Calculated properties

crystal, symmetry, system, experiment, theory, remark, result
Ba1 F11 Mn3 Ru1, P6₃, -, -, hybrid DFT (HSE06), -, theoretical bandgap 2.7 eV
Ba2MoO4, I4/mmm, -, -, DFT (r2SCAN), -, density 6.57 g cm⁻³; energy relative to competing phases -9 meV per atom; cohesive energy E_c 5.71 eV/atom; DOS at E_F 0.19 per eV per atom
Ba1 Cd1 O2, P4/mmm, (101) face, -, DFT (r2SCAN), -, surface energy σ 0.5 J/m²
Au2 F3 Ta1, Cm, -, -, DFT (r2SCAN), -, mean atomic volume 18 Å³ per atom
Ag1 Fe8 Rh7, Pm3̄m, (211) face, -, DFT (r2SCAN), -, surface energy σ 2.1 J/m²
SrZnNiO3, Pmc21, -, -, r²SCAN+U, -, magnetic moment per atom 0.0 μ_B/atom
Cd1 Mn3 O8 Ti2, Imm2, -, -, hybrid DFT (HSE06), -, mean atomic volume 12 Å³ per atom
As2 Ba1 Ca1 Pt1, C2/m, -, -, "the learned potential PET-MAD, at its own relaxed structure and not DFT's", -, MLIP-relaxed volume 25.97 Å³ per atom; MLIP formation energy (MLIP-relaxed structures) -1.175 eV/atom; MLIP energy above competing phases (MLIP-relaxed structures) 43 meV per atom
Cu3NiO6, P1, -, -, r²SCAN+U, -, mean atomic volume 9 Å³ per atom
Ga2 O5 Ta1, Pca2₁, -, -, DFT (r2SCAN), -, mean atomic volume 12 Å³ per atom
Au1 Bi1 Li2, Pnma, -, -, r²SCAN+D4, -, bulk elastic modulus 39 GPa
Cr1 La2 O6, P1̄, -, -, DFT (r2SCAN), -, formation energy per atom -3.0 eV/atom
Sc2Sn3N4, P21/m, -, -, r²SCAN+rVV10, -, mean atomic volume 15 Å³ per atom
Zr2Mo2Si, P21/m, -, -, DFT (r2SCAN), -, formation energy per atom -0.4 eV/atom
cobalt monocarbide, Fm3̄m, -, -, r²SCAN+rVV10, -, mean atomic volume 8 Å³ per atom
Ag2Nb2S5, C2/m, -, -, r²SCAN+rVV10, -, density 5.33 g cm⁻³; energy relative to competing phases 36 meV per atom; cohesive energy E_c 4.76 eV/atom; DOS at E_F 0.03 per eV per atom
Ag2 O5 Ru1 Sc1, P2/c, -, -, DFT (r2SCAN), -, formation energy per atom -1.5 eV/atom
Cu5 F21 Li3 Na3, P321, -, -, r²SCAN+U, -, "maximum magnetic moment on an individual atom 1.22 Bohr magnetons; J_s 0.00 T; lowest energy among non-FM spin configurations, referenced to FM -76 meV per magnetic atom"
Co2V2O7, Fdd2, -, -, r²SCAN+U, -, bulk elastic modulus 84 GPa
Ge1 Sc2 Sn1, C2/m, -, -, DFT (r2SCAN), -, mean atomic volume 22 Å³ per atom
C3 Cr1 O6, C2/c, -, -, r²SCAN+U+rVV10, -, mean atomic volume 13 Å³ per atom
F5 Ge1 La1 Mn1 Sr2, P6₃mc, -, -, r²SCAN+U, -, magnetic moment per atom 0.0 μ_B/atom
InBS3, P-1, -, -, DFT (r2SCAN), -, mean atomic volume 20 Å³ per atom
Ge1 H3 N2 Na1 O3 Rb4, P1̄, -, -, G0W0 with the Bethe-Salpeter equation (from r²SCAN), -, theoretical E_g^opt (G0W0+BSE) 3.58 eV; G0W0-BSE energy of the first direct exciton 3.58 eV; theoretical electron–hole binding energy counted in the optical gap E_opt 0.86 eV
Au1 Cu1 Fe2 P2, P2₁/m, -, -, r²SCAN+rVV10, -, magnetic moment per atom 0.0 μ_B/atom
Co1 Ga1 Nb1 S4, Pm, -, -, r²SCAN+rVV10, -, "maximum magnetic moment on an individual atom 2.08 Bohr magnetons; J_s 0.00 T; spin polarization ratio at the Fermi energy (absolute value) 0.00 %; lowest energy among non-FM spin configurations, referenced to FM -55 meV per magnetic atom"
Ni1 Se5 Y2 Zn1, Cm, -, -, r²SCAN+rVV10, the magnetic order is undecided, magnetic moment per atom 0.0 μ_B/atom
Ca1 Mo1, Cmcm, -, -, DFT (r2SCAN), -, density 3.88 g cm⁻³; energy relative to competing phases 68 meV per atom; cohesive energy E_c 3.79 eV/atom; DOS at E_F 0.59 per eV per atom
Cu1 Li1 S1, F4̄3m, -, -, AFQMC on cohesion (with the RPA's size correction), -, auxiliary-field QMC cohesive energy E_coh 3.67 eV/atom; proportion of the cohesion energy arising from correlation effects 42 %
Ga1 Mo3 N5, Pna2₁, -, -, r²SCAN+rVV10, -, theoretical bandgap 0.0 eV
silicon(IV) oxide, I4̄2d, (110) face, SiO2 (amorphous): ionisation energy 9.4 eV, DFT (r2SCAN), -, E_vac − E_VBM 6.9 eV
gold sesquioxide, P2₁/m, no spin, Au2O3 (Fdd2): volume 12.95 Å³/atom (diffraction), DFT (r2SCAN), -, mean atomic volume 14 Å³ per atom